Calculated properties

rVV10 predicts that silicon tetrachloride (I-43m) has a V/N of 31.4 A^3/atom.

r2SCAN meta-GGA predicts that Nb2MoS8 (C2/m) has a V/N of 25.4 A^3/atom.

MACE-MPA-0 (machine-learned potential) predicts that CaCoS2O8 (C2/m) (-0.5% uniaxial strain along [100]) has an E_strain of 0.073 meV per atom and a tension-positive uniaxial stress of -0.362 GPa.

r2SCAN meta-GGA predicts that Ba2AlGaSn2H2 (P3m1) (+2.25% strain along the [0001] axis, no transverse cell relaxation) has a direction-averaged hole mass m_h (harmonic mean) of 0.114 mₑ, an E_strain of 1.877 meV per atom and a tension-positive uniaxial stress of 1.220 GPa.

HSE06 hybrid DFT gives chalcopyrite CuAlS2 (I-42d) a V/N of 18.6 A^3/atom. When it is measured, the volume is 18.57 Å³/atom (diffraction).

SCAN+rVV10 predicts that FeRh3Ni3 (I4mm) (on the lattice of FeCo3Ni3) has a net spin moment of 0.76 μB per atom.

HSE06 hybrid DFT gives scheelite-type SrMoO4 (I41/a) (at 12 GPa) a V/N of 13.0 A^3/atom. Measurements on SrMoO4 (I41/a) at ambient pressure find a volume of 14.55 Å³/atom (diffraction).

PBEsol+U predicts that CrSbF6 (R-3) has a net spin moment of 0.38 μB per atom.

GW (G₀W₀@r2SCAN) gives InAl7As7Bi (Cm) a calculated electronic band gap of 1.41 eV.

r2SCAN meta-GGA predicts that Ni5CuIn9 (P31m) has a ρ of 8.654 g cm⁻³, a ⟨d_NN⟩ of 2.635 angstrom, a lattice parameter a of 7.610 angstrom, a length of lattice vector c of 5.319 angstrom and a mean distance between the copper site and the 11 closest atoms of 2.778 angstrom.

r2SCAN meta-GGA predicts that Ta2VFe3 (R-3m) ((0001) biaxial strain, ε = +1.5%) (remark: doubtful) has a net spin moment of 0.94 μB per atom.

r2SCAN meta-GGA predicts that La2FeNiO6 (R-3) (remark: doubtful: the run may have ended in a false, metastable or unconverged electronic or spin state) has a ρ of 7.102 g cm⁻³, a ⟨d_NN⟩ of 2.014 angstrom, a lattice parameter a of 5.484 angstrom, a length of lattice vector c of 13.15 angstrom and a mean distance between the nickel site and the 6 closest atoms of 2.005 angstrom.

r2SCAN meta-GGA predicts that LaRuN2 (P3_121) (same cell size and shape as LaFeN2) has a calculated electronic band gap of 0.00 eV.

DFT (PBEsol) gives CoPt6In (P4/mmm) ((001) biaxial strain, ε_∥ = +1%, ε_⊥ = 0) (remark: not the ground state) a net spin moment of 0.41 μB per atom.

DFT (PBEsol) gives Mg3Hg3Se4Te2 (P3m1) a V/N of 29.6 A^3/atom.

DFT (PBEsol) gives Ge6SSe4Te (Cm) a V/N of 22.1 A^3/atom.

BEEF-vdW predicts that SrZrN2 (R-3m) (remark: without LO-TO splitting) has a highest optical phonon frequency at Γ of 573 cm⁻¹.

DFT (PBEsol) gives Mg6SnSiO2 (P4/mmm) a V/N of 15.5 A^3/atom.

HSE06+D3 gives phosphorus trifluoride (Ama2) an average electron effective mass of 1.76 mₑ.

optB88-vdW predicts that BaFePtP2 (F222) has a net spin moment of 0.00 μB per atom.

TASK predicts that YAlO2S (P4mm) ((001) biaxial strain, ε = -2.4%) has a threshold energy for strong absorption (10 per micrometer) of 5.760 eV, an optical reflectivity at a wavelength of 589 nm of 11.16 %, a 589 nm refractive index of 2.003, an Im(ñ) at 589 nm of 0.000, a 193 nm refractive index of 2.614 and an Im(ñ) at 193 nm of 0.336.

r2SCAN+D3(BJ) gives C5H4N2Se2 (P2_1/m) (P = 1 GPa) a lattice parameter a of 6.611 angstrom, a lattice parameter b of 5.560 angstrom, a length of lattice vector c of 8.160 angstrom, a ρ of 2.846 g cm⁻³, a ⟨d_NN⟩ of 1.258 angstrom and a shortest Se–X distance (X in the first shell) of 1.845 angstrom.

TASK gives double perovskite Ba2CdWO6 a calculated electronic band gap of 3.88 eV.

WC predicts that CoLa2MnO6 (R-3) has a net spin moment of 0.60 μB per atom. When CoLa2MnO6 (P21/c) is measured, the saturation moment per atom is 0.568 μB (powder, 5 K, vibrating-sample magnetometry at 5 T).